Calculated properties

According to r²SCAN, tetragonal ZrRh₄Al₅ (P4/mmm, no. 123) has an average volume per atom of 14.3 A^3/atom. According to r²SCAN, monoclinic Ag₃In₂(AsO₄)₃ (C2/c, no. 15) has an average volume per atom of 13.4 A^3/atom. According to r²SCAN, LaOTeS2 (P4/nmm) has an average volume per atom of 21.9 A^3/atom. According to r²SCAN, orthorhombic Rh₃Zn₂Si (Cmmm, no. 65) has an average volume per atom of 13.0 A^3/atom. According to r²SCAN, cubic SrAu₄Sb (F4̄3m, no. 216) has an average volume per atom of 21.7 A^3/atom. According to r²SCAN, hexagonal Sc₄InBiN₂ (P6̄m2, no. 187) has an average volume per atom of 17.4 A^3/atom. At the r²SCAN level, orthorhombic MgCoSn (Pnma, no. 62) shows an average volume per atom of 18.6 A^3/atom. At the r2SCAN+rVV10 level, trigonal HgS₂O₆F₂ (P3̄, no. 147) shows an average volume per atom of 14.5 A^3/atom. At the r²SCAN level, orthorhombic Y₄PdS₂ (Cmcm, no. 63) shows an average volume per atom of 23.9 A^3/atom. According to r²SCAN, VWMo14 (Cmmm) has an average volume per atom of 15.5 A^3/atom. According to r2SCAN+U, triclinic Li₆CuB₄O₁₀ (P1, no. 1) has an average volume per atom of 9.2 A^3/atom. Experiment gives it a volume of 9.40 Å³/atom (153 K, diffraction). At the r²SCAN level, Sc2Pt2Ga3Si (Cm) shows an average volume per atom of 16.5 A^3/atom. At the r2SCAN+rVV10 level, cubic Sr₄P (Pm3̄m, no. 221) shows an average volume per atom of 45.0 A^3/atom. At the r²SCAN level, HfNi2Zn (P63/mmc) shows an average volume per atom of 14.0 A^3/atom. At the r²SCAN level, trigonal RbOsTeO₆ (P312, no. 149) shows an average volume per atom of 16.7 A^3/atom. At the r²SCAN level, La9Co2In3 (P-3m1) shows an average volume per atom of 31.2 A^3/atom. According to r2SCAN+rVV10, monoclinic CuGa₂(SeO₃)₄ (P2₁/c, no. 14) has an average volume per atom of 13.5 A^3/atom. According to r²SCAN, tetragonal WCrB₂ (I4̄m2, no. 119) has an average volume per atom of 9.5 A^3/atom. According to r2SCAN+U, Cu2MnCl6 (P21/c) has an average volume per atom of 21.4 A^3/atom. At the r²SCAN level, monoclinic Li₂Cu₂ThSe₄ (C2/m, no. 12) shows an average volume per atom of 21.9 A^3/atom. At the r²SCAN level, tetragonal Cu₅Zn₂Si (I4/mmm, no. 139) shows an average volume per atom of 12.0 A^3/atom. At the r²SCAN level, orthorhombic VCoNi₆ (Amm2, no. 38) shows an average volume per atom of 10.8 A^3/atom. At the r²SCAN level, monoclinic Zr₂TiNi₂Pd₂As₄ (Pm, no. 6) shows an average volume per atom of 16.8 A^3/atom. According to r2SCAN+rVV10, RbAg2NbBr8 (P-1) has an average volume per atom of 31.5 A^3/atom.